DFT results

formula & space group & case & functional & remark & result & experiment \\
\hline
ordered Cd₀.₅Zn₀.₅O & #160 & - & DFT (PBEsol) & - & lattice constant a 3.359 Å; lattice constant c 17.01 Å & - \\
ordered Sn₀.₅Ge₀.₅ & #166 & point defect Ta_Sn, 1 out of 14 & DFT (PBEsol) & - & lattice constant a 4.302 Å; lattice constant c 21.24 Å; mean distance from the doped site to its 4 nearest neighbours 2.585 Å; change in volume per atom -0.732 % & - \\
β-BeO & - & (001)-oriented surface, 12.1 Å slab & HSEsol & - & computed smallest direct gap 7.045 eV & bulk BeO (wurtzite, P63mc): band gap 10.6 eV \\
ordered AlP₀.₅As₀.₅ & #156 & point defect Te_As, 1 out of 9 & PBE+D3(BJ) & doubtful: it includes the strain energy of another functional's geometry & substitution energy 1.29 eV & - \\
Ga3As2Sb & I-4m2 & (100) surface, 10.3 Å film & HSEsol & - & ionization potential 5.10 eV & - \\
ε-FeSi-type NiSi & - & (001)-oriented surface, 8.9 Å slab & DFT-LDA & - & work function 4.97 eV & NiSi (Pnma): work function 4.84 eV \\
NbW₂MoS₈ & #187 & neutral point defect Nbᵢ, 36-atom simulation cell & PBE+D3(BJ) & - & density of states within about 0.4 eV of the Fermi level 0.371 states/eV per atom & - \\
K4BePAs & R3m & - & DFT (PBE) & - & shear modulus (Hill average) 7.93 GPa; Young's modulus (Hill average) 20.62 GPa; elastic constant C11 31.18 GPa; elastic constant C12 10.67 GPa; elastic constant C13 6.85 GPa & - \\
Co₂NiRuSi₈ & #25 & - & DFT (PBE) & - & density 5.144 g/cm³; mean distance to the nearest neighbour 2.329 Å; lattice constant a 3.806 Å; lattice constant b 5.534 Å; lattice constant c 7.698 Å; mean distance from Ni to its 8 nearest neighbours 2.358 Å & - \\
Nb₃BC & #26 & - & DFT (r2SCAN) & - & density of states within about 0.4 eV of the Fermi level 0.324 states/eV per atom; energy of mixing from Nb3B2 and Nb3C2 in the P4/mbm structure -5.452 meV/atom & - \\
Ta₂NbN₃ & #190 & (101̄0)-oriented surface, 13.5 Å slab & DFT (r2SCAN) & doubtful: it includes the strain energy of another functional's geometry & surface energy 3.39 J/m² & - \\
SiH & #164 & sheet, 4-layer stack & PBEsol+D3 & - & electron affinity 3.06 eV & - \\
tetragonal PbTiO₃ & #99 & neutral point defect V_O (2-fold site), biaxial ε_∥ = +0.5% on (001), 30 atoms/cell & DFT (PBE) & - & mean outward shift of the defect site's first shell of neighbours 0.130 Å; largest shift of a host atom 0.210 Å & - \\
1T-IrTe₂ & - & sheet, 3-layer stack & DFT (PBE) & - & density of states within about 0.2 eV of the Fermi level 0.714 states/eV per atom & - \\
B3C6PN2 & P1 & - & DFT (PBEsol) & - & mean distance from P to its 4 nearest neighbours 1.796 Å & - \\
ordered In₀.₂₅Ga₀.₂₅Al₀.₅P & #6 & - & DFT (PBE) & - & density 3.395 g/cm³; mean distance to the nearest neighbour 2.403 Å; lattice constant a 6.880 Å; lattice constant b 3.969 Å; lattice constant c 6.890 Å; β of the conventional cell 109.6 ° & - \\